Computed values

formula  space group  system  functional  remark  ionization potential [eV]  observed
(010)-oriented orthorhombic N2SiZn surface  -  12.5 Å thick film  LDA  -  6.23  -
beta-Sn3N4  P63/m  (0001) surface, 6.9 Å film  HSE06  -  5.81  Sn3N4 (Fd-3m): ionisation energy = 5.9 eV (film)
(110)-oriented SeZn surface  -  6.0 Å thick film  PBE  -  5.64  ionisation energy = 6.82 eV ((110) face, photothreshold)
Cd2PI  P3m1  (11-20) surface, 8.7 Å film  PBE  -  5.22  -
(001)-oriented orthorhombic HfO3Sr surface  Pnma  11.5 Å thick film  PBEsol  -  5.84  -
O2Sn  -  (001) film, around 8 angstroms thick, outermost oxygen swapped out for selenium  SCAN  -  6.19  -
(010)-oriented marcasite-type FeP2 surface  Pnnm  16.9 Å thick film  PBE  doubtful  5.25  -
CsSbO2  C2/c  (001) surface, 7.1 Å film  LAK  -  4.55  -
(100)-oriented GeSc2Te4 surface  I-4m2  14.6 Å thick film  PBE  -  4.72  -
PtS8Sn2Zr  -  sheet  PBEsol  -  6.46  -
(110)-oriented zincblende AlP surface  F-43m  13.5 Å thick film  PBE  -  5.71  -
(100)-oriented BaO6Ta2 surface  Pbam  9.1 Å thick film  PBEsol  -  5.86  -